DFT results

compound & space group & case & experiment & method & remark & result \\
\hline
tetragonal CaRhSb₂ & P4/nmm, #129 & - & - & PET-OMat-S (machine-learned potential) & without LO-TO splitting & maximum zone-center phonon frequency (no LO-TO splitting) 194 1/cm \\
(0 0 1)-oriented monoclinic O₄TiW surface & P2₁, #4 & 15.2 Å thin film & - & HSE06 & - & E_vac − E_VBM 6.20 eV \\
Ag₄Cu & - & (001) thin film, ~11 Å thick ({103} of the parent tetragonal lattice), outermost Ag replaced by Au & - & HSE06 & - & calculated E_g 0.00 eV \\
α-Li₂O & - & Ge_O, sublattice concentration 1/16 & undoped Li2O (Fm-3m): optical gap = 6.6 eV (optical absorption) & PBEsol+SOC & - & calculated largest energy gap near the Fermi level 1.776 eV; calculated HOMO-LUMO energy gap ΔE_HL 0.000 eV \\
Ir2BiSbSe2 & P21 & - & - & PET-MAD-S 1.6 (machine-learned potential) & - & cell volume per atom 20.8 Å³/atom \\
(0 1 0)-oriented monoclinic AlIn₃N₃P surface & Cm, #8 & 10.7 Å thin film & - & HSE06 & - & E_vac − E_VBM 4.80 eV \\
orthorhombic AlAs₂Na₃ & Ibam, #72 & Se_As, sublattice concentration 1/16 & - & r²SCAN+rVV10 & doubtful: the moment doesn't fit the electron count, so bands are partly filled on this k-mesh & cell spin magnetic moment 0.500 μ_B; highest spin moment of any atom 0.033 μ_B \\
tetragonal AgAlRuTi & I-4m2, #119 & neutral Ru_Ag, 36-site supercell, all Δμ = 0 relative to the elemental phases & - & HSE06 & doubtful: it includes the strain energy of another functional's geometry & formation enthalpy -2.37 eV \\
tetragonal AuLaYZn & P4mm, #99 & neutral v_Y, 32-site supercell, all Δμ = 0 relative to the elemental phases & - & r²SCAN & - & formation enthalpy 1.62 eV \\
SrMgAl3 & I-4m2 & neutral Mg vacancy, 45-atom cell & - & HSE06 & - & DOS within ~0.4 eV of E_F 0.263 states/eV per atom \\
trigonal InSb₄Te₇ & P-3m1, #164 & neutral Bᵢ, 36 atoms/cell & - & rev-vdW-DF2 & - & DOS within ~0.4 eV of E_F 0.242 states/eV per atom \\
Nb2WMo & P4/mmm & neutral Mo-on-Nb antisite, 32-atom cell & - & r²SCAN+SOC & - & DOS within ~0.4 eV of E_F 0.619 states/eV per atom \\
Ti4Fe5Ga & P4/mmm & (110) surface, 6.2 Å film & - & r²SCAN & doubtful & workfunction 4.53 eV \\
orthorhombic CaCsI₃ & Cmcm, #63 & - & - & DD-RSH-CAM & - & calculated largest energy gap near the Fermi level 5.702 eV; calculated HOMO-LUMO energy gap ΔE_HL 5.702 eV \\
orthorhombic B₈NbSr₂Ti & Immm, #71 & - & - & TM & - & DOS within ~0.4 eV of E_F 0.307 states/eV per atom \\
tetragonal MoN₃Ti₂ & P4/mmm, #123 & - & - & RPA@r²SCAN & doubtful: the cell and its end members may not have kept one structure & excess enthalpy over a mechanical mixture of Pm-3m MoN and Pm-3m TiN -13.57 meV per atom \\
KSr2InBr6 & R3 & neutral K-on-Sr antisite (site 2 of 2), 30-atom cell & - & HISS & - & calculated largest energy gap near the Fermi level 2.742 eV; calculated HOMO-LUMO energy gap ΔE_HL 1.097 eV; cell spin magnetic moment 1 μ_B; highest spin moment of any atom 0.400 μ_B \\
tetragonal Co₄FeNi₄ & I4/mmm, #139 & - & - & HSE06 & - & net spin moment 1.58 μB/atom \\
rhombohedral Cl₆In₂NaSc & R3, #146 & Hg_In (site 2 of 2), sublattice concentration 1/8 & - & r²SCAN+rVV10 & doubtful & substitutional energy 1.69 eV \\
MoSTe & Imm2 & sheet, 1 layer & - & r²SCAN+rVV10 & - & mean nearest-neighbour (NN) spacing 2.506 Å; thickness t measured between outermost atomic centres 3.689 Å; lattice parameter along the a axis 3.355 Å; lattice parameter b 5.773 Å \\
trigonal Mn₂Rh₃Sb & P-3m1, #164 & - & - & SevenNet-0 (machine-learned potential) & - & ΔE_f -0.32 eV per atom \\
rhombohedral Co₃CuO₈Pd₄ & R-3m, #166 & - & - & CHGNet 0.3.0 (machine-learned potential) & - & single-crystal elastic constant C44 12.95 GPa; maximum zone-centre vibrational frequency of the computational cell 460.3 1/cm; excess enthalpy over a mechanical mixture of R-3m PdCoO₂ and R-3m PdCuO₂ -7.772 meV per atom; Poisson's ratio (Hill) 0.422; longitudinal sound speed in the polycrystalline material 5.092 km s⁻¹; polycrystalline transverse sound velocity 1.871 km s⁻¹ \\
tetragonal Hf₂Ni₄Sb₄Zr & I-42m, #121 & neutral v_Ni, 33 atoms/cell & - & r²SCANh & - & calculated largest energy gap near the Fermi level 0.869 eV; calculated HOMO-LUMO energy gap ΔE_HL 0.869 eV \\
Rb2RuCl5Br & I4mm & (100) surface, 7.0 Å film & - & r²SCAN & doubtful: the reference from which the result counts may be unsound & surface formation energy 0.11 J m-2 \\